First-principles data

According to GGA-PBEsol, WNb (space group Amm2) has a cell volume per atom of 16.5 A^3/atom.

At the GGA-PBEsol level, CoRb$_2$F$_4$ (space group I4/mmm) (+2% uniaxial strain parallel to [110]) shows a cell volume per atom of 16.5 A^3/atom.

At the rev-vdW-DF2 level, SeS2 (space group R-3m) shows a cell volume per atom of 21.4 A^3/atom.

According to r²SCAN, SnTe$_2$ (space group I4/mcm) has a cell volume per atom of 32.0 A^3/atom.

At the MACE-MPA-0 (machine-learned potential) level, Nb4O5 (space group I4/m) shows a cell volume per atom of 11.3 A^3/atom. Measurements on Nb4O5 (P42/nmc) find a volume of 11.83 Å³/atom (diffraction).

According to PET-OMat-S (machine-learned potential), Ni$_3$W (space group P6$_3$/mmc) (+2.4% equibiaxial strain in (11$\bar{2}$0)) has a cell volume per atom of 12.2 A^3/atom.

At the HSE level, Sr2AuIn (space group Amm2) shows a cell volume per atom of 33.3 A^3/atom.

According to GGA-PBEsol, CdSn$_2$Pb$_3$Te$_6$ (space group C2/m) (at p = 0.5 GPa) has a cell volume per atom of 31.2 A^3/atom.

According to r²SCAN+rVV10, As$_2$STe$_2$ (space group R$\bar{3}$m) has a cell volume per atom of 25.7 A^3/atom.

At the HSE level, CoPb$_2$TeO$_6$ (space group R$\bar{3}$) (+3.6% uniaxial strain parallel to [0001]) shows a cell volume per atom of 13.0 A^3/atom. In the lab, unstrained CoPb2TeO6 (Fm-3m) shows a volume of 12.82 Å³/atom (diffraction).

At the MACE-MPA-0 (machine-learned potential) level, Pt$_{12}$MnTi$_3$ (space group Im$\bar{3}$m) shows a cell volume per atom of 15.3 A^3/atom.

According to Stillinger-Weber (force field), Zn$_4$HgSeTe$_4$ (space group Cm) (at p = 4.5 GPa) has a cell volume per atom of 26.4 A^3/atom.